Calculated properties

DFT-HSE06 predicts that Ga<sub>4</sub>AsP<sub>3</sub> in Amm2, orthorhombic has an ω<sub>max</sub>(Γ) of the simulation cell of 393.5 cm⁻¹ and a mixing enthalpy with respect to P42/mnm GaAs and P42/mnm GaP of 6.061 meV/atom.
DFT-r2SCAN gives Mo<sub>6</sub>NbTa in P4/mmm, tetragonal (-1% (100) biaxial strain) a lowest optical-branch frequency at the BZ center (negative for an imaginary mode) of 130.1 cm⁻¹.
DFT (LDA) predicts that SbAsP6 in R3 has an incompressibility of 44 GPa.
DFT-PBEsol gives TaNb6Zn in Pm-3 an incompressibility of 179 GPa.
DFT-PBEsol predicts that vanadium diselenide in P6<sub>3</sub>/mmc, hexagonal (in the unit cell of VS<sub>2</sub>) has a net magnetic moment μ of 0.18 μB per atom.
GFN1-xTB (tight binding) gives Al<sub>5</sub>As<sub>4</sub>Sb in I-4m2, tetragonal a lowest optical-branch frequency at the BZ center (negative for an imaginary mode) of -33.48 cm⁻¹.
PET-OMat-S+D3(BJ) (machine-learned potential) gives AgCaSI in R-3m, rhombohedral a C<sub>44</sub> of 12.39 GPa and a Poisson's ratio (Hill) of 0.295.
HSE06+D3(BJ) predicts that orthorhombic CuGeO3 in Pmma (-1% uniaxial strain along [010]) (remark: not the ground state; without LO-TO splitting) has a highest Γ-point phonon frequency of 902 cm⁻¹. Experimentally, unstrained CuGeO3 (orthorhombic, Pmma) has a highest zone-centre phonon of 880 cm⁻¹ (powder, 300 K, FT-Raman spectroscopy).
DFT-PBEsol gives ZnMgTe<sub>2</sub> in P-4m2, tetragonal (-0.75% (001) biaxial strain) a computed direct band gap of 1.637 eV.
DFT-r2SCAN gives bismuth phosphate in Cmcm, orthorhombic (at a pressure of 4 GPa) an a of 6.918 Å, a unit-cell edge length b of 6.294 Å, a lattice parameter c of 7.090 Å, a crystallographic density D<sub>x</sub> of 6.539 g/cc, a mean nearest-neighbour distance of 1.675 Å and a d<sub>min</sub>(O–first shell) of 1.532 Å. Experimentally, BiPO4 (P21/m) at ambient pressure has a density of 6.323 g/cm³.
r2SCAN+D4 gives Al<sub>2</sub>Ga<sub>2</sub>PAs<sub>3</sub> in Fmm2, orthorhombic (-1.5% (001) biaxial strain) a volume of 21.6 Å^3/atom.
DFT-r2SCAN gives Ga<sub>2</sub>In<sub>2</sub>As<sub>3</sub>Sb in Amm2, orthorhombic a heat of formation of -0.33 eV atom⁻¹.
DFT-HSE06 predicts that cubic antiperovskite Ca<sub>3</sub>GeO in Pm-3m, cubic (+0.75% uniaxial strain parallel to [001]) (remark: without LO-TO splitting) has a highest Γ-point phonon frequency of 338 cm⁻¹.
DFT-PBEsol predicts that Sn<sub>4</sub>PbSeTe<sub>4</sub> in I4mm, tetragonal (under biaxial strain of +3% in the (100) plane, other dimensions fixed) (remark: doubtful: the gap is so narrow that the bands may be crossed or inverted) has a computed band gap E<sub>g</sub> of 0.04 eV.
DFT-r2SCAN predicts that AuIrTa in Imm2, orthorhombic has an a of 2.951 Å, a unit-cell edge length b of 3.821 Å, a lattice parameter c of 8.625 Å, a crystallographic density D<sub>x</sub> of 19.47 g/cc and a mean nearest-neighbour distance of 2.762 Å.
r2SCAN0 gives GeSi<sub>7</sub> in Cm, monoclinic a computed band gap E<sub>g</sub> of 1.86 eV.
r2SCAN+D3(BJ) predicts that Au<sub>2</sub>Br<sub>3</sub>Cl in Pm, monoclinic (at a pressure of 2 GPa) (remark: without LO-TO splitting) has a highest Γ-point phonon frequency of 242 cm⁻¹.
DFT-HSE06 gives CdSr<sub>2</sub>Si in Amm2, orthorhombic a computed band gap E<sub>g</sub> of 0.00 eV.
PET-OMAD-S (machine-learned potential) gives GaAl3P3N in Pmm2 a lowest optical-branch frequency at the BZ center (negative for an imaginary mode) of 90.98 cm⁻¹.
DFT-PBEsol gives GeSi<sub>3</sub>C<sub>4</sub> in P-4m2, tetragonal (+1.5% uniaxial strain parallel to [001]) an E<sub>strained</sub> − E<sub>unstrained</sub> of 2.274 meV/atom and a uniaxial stress (+ tensile, − compressive) of 4.596 GPa.
PET-OMAD-S (machine-learned potential) predicts that Al<sub>2</sub>InP<sub>3</sub> in Immm, orthorhombic (in the unit cell of GaAl<sub>2</sub>P<sub>3</sub>) (remark: without LO-TO splitting) has a highest Γ-point phonon frequency of 384 cm⁻¹.
DFT-r2SCAN gives Cs2RuCl6 in Fm-3m (remark: doubtful: the run may have ended in a false, metastable or unconverged electronic or spin state) a heat of formation of -1.54 eV atom⁻¹.
DFT-r2SCAN gives Fr<sub>2</sub>AsCl<sub>5</sub> in I4mm, tetragonal (+1.5% (001) biaxial strain) an a of 7.977 Å, a lattice parameter c of 9.426 Å, a crystallographic density D<sub>x</sub> of 3.866 g/cc, a mean nearest-neighbour distance of 2.729 Å, a d<sub>min</sub>(Cl–first shell) of 2.209 Å and a d<sub>max</sub> from Cl to its first coordination shell of 2.509 Å.
TASK gives CsGeSbI<sub>6</sub> in P312, trigonal (remark: doubtful) a direction-averaged hole mass m<sub>h</sub> (harmonic mean) of 8.659 m₀.
LDA (VWN) predicts that Pt<sub>4</sub>S<sub>3</sub>Se<sub>5</sub> in P3m1, trigonal has a computed band gap E<sub>g</sub> of 0.00 eV.
rSCAN gives AgAuZr<sub>2</sub> in P4mm, tetragonal (remark: doubtful: it includes the strain energy of another functional's geometry) a heat of formation of -0.37 eV atom⁻¹.
DFT-HSE06 predicts that Mo2AsP in Imm2 (on the lattice of Ta2AsP) has a computed band gap E<sub>g</sub> of 0.00 eV.
DFT-HSE06 predicts that SrNbSbO6 in P312 (remark: doubtful: it includes the strain energy of another functional's geometry) has a mixing enthalpy with respect to P-31m SrSb<sub>2</sub>O<sub>6</sub> and P-31m SrNb<sub>2</sub>O<sub>6</sub> of 44.43 meV/atom.
DFT-r2SCAN predicts that barium cyanamide in R-3m, rhombohedral (+1% (0001) biaxial strain) has a volume of 20.7 Å^3/atom.
PBEsol+SOC predicts that PtCaSiGe<sub>2</sub> in I4mm, tetragonal (+1.2% (110) biaxial strain) has a DOS within ~0.2 eV of E<sub>F</sub> of 0.313 states/eV per atom.
rev-vdW-DF2 gives h-boron nitride in P6<sub>3</sub>/mmc, hexagonal (at a pressure of 2 GPa) a lowest optical-branch frequency at the BZ center (negative for an imaginary mode) of 60.32 cm⁻¹, a mean κ<sub>lat</sub> (T = 300 K) of 259.6 W/mK, a lattice thermal conductivity κ<sub>⊥</sub> (normal to c) at 300 K of 383.7 W/mK and an average κ<sub>L</sub> at 300 K (isotopically pure) of 318.3 W/mK. When BN (hexagonal, P63/mmc) at ambient pressure is measured, the thermal conductivity is 60 W/(m K) (ceramic) and the thermal conductivity is 390 W/(m K) (in the basal plane, 298 K, bulk).
DFT-PBEsol predicts that CsRb2ScP2O8 in P-3m1 has a computed band gap E<sub>g</sub> of 4.27 eV.